{"compound": "B2 CuZr", "system": "+1% biaxial strain in the (111) plane", "method": "PET-OMat-S (machine-learned potential)", "E_strained − E_unstrained [meV per atom]": 1.825, "mean biaxial stress (tension positive) [GPa]": 1.706}
{"compound": "Bi1 Ga2 La1 O6", "space_group": "I4̄2m", "method": "r2SCAN+rVV10", "V/N [Å3/atom]": 11.5}
{"compound": "Mn4 O13 V2", "space_group": "Fmmm", "method": "PBE+U", "unit-cell edge length a [Å]": 3.817, "length of lattice vector b [Å]": 12.01, "c lattice constant [Å]": 19.19}
{"compound": "K2 O7 Si2 Sn2", "space_group": "P3̄m1", "method": "GGA-PBE", "ΔEf [eV per atom]": -2.22}
{"compound": "C2 Pd1 Rb2", "space_group": "P3̄m1", "method": "GGA-PBE", "unit-cell edge length a [Å]": 5.456, "c lattice constant [Å]": 5.296, "D_calc [g/cm³]": 3.666, "average nearest-neighbour interatomic distance [Å]": 2.190, "d_min(C–first shell) [Å]": 1.273, "distance from carbon to the furthest atom in its first coordination sphere [Å]": 1.273, "experiment": "a = 5.357, c = 5.289 Å (298 K, neutron powder diffraction)"}
{"compound": "Ag1 Li1 Se1", "space_group": "P4/nmm", "system": "on the lattice of LiAgS", "method": "GGA-PBEsol", "theoretical bandgap [eV]": 0.00}
{"compound": "Cl4 Pa1", "space_group": "I4₁/amd", "method": "GGA-PBEsol", "remark": "without LO-TO splitting", "highest-frequency Γ mode without LO–TO splitting [cm⁻¹]": 299}
{"compound": "CsRb5Au2Ge8", "space_group": "Pmm2", "system": "-0.8% biaxial strain in the (001) plane", "method": "GGA-PBEsol", "V/N [Å3/atom]": 32.2}
{"compound": "18R-ZnS", "system": "-0.5% uniaxial strain along [0001]", "method": "GGA-PBEsol", "⟨ε⊥⟩ [%]": 0.124}
{"compound": "CaInNH2", "space_group": "P-6m2", "method": "PBE+D3(BJ)", "harmonic mean of the directional hole effective masses [mₑ]": 1.784}
{"compound": "tetragonal Mn₂Sb", "system": "-2.4% biaxial strain in the (001) plane", "method": "GGA-PBE", "V/N [Å3/atom]": 16.0, "experiment": "unstrained Mn2Sb (P4/nmm): volume 18.17 Å³/atom (diffraction)"}
{"compound": "O4 Si1 Ti1", "space_group": "I4₁md", "system": "-0.75% biaxial strain in the (100) plane", "method": "GLLB-SC", "theoretical min. direct gap [eV]": 3.767}
{"compound": "ordered W₀.₆₂₅Mo₀.₃₇₅", "space_group": "P2", "system": "at 12 GPa", "method": "r²SCAN", "density of states within about 0.2 eV of the Fermi energy [states/eV per atom]": 0.447}
{"compound": "Te1 Y1", "space_group": "F4̄3m", "method": "r²SCAN", "ΔEf [eV per atom]": -1.11}
{"compound": "KLiTa2O6", "space_group": "R3", "method": "GGA-PBEsol", "D_calc [g/cm³]": 5.546, "average nearest-neighbour interatomic distance [Å]": 2.010, "unit-cell edge length a [Å]": 5.310, "c lattice constant [Å]": 18.54, "average nearest-neighbor distance at the 6-coordinate K site [Å]": 2.748}
{"compound": "fluorite IrO₂", "space_group": "Fm3̄m", "method": "r2SCAN+D3(BJ)", "ΔEf [eV per atom]": -0.49, "experiment": "IrO2 (P42/mnm): formation enthalpy -240.2 kJ/mol"}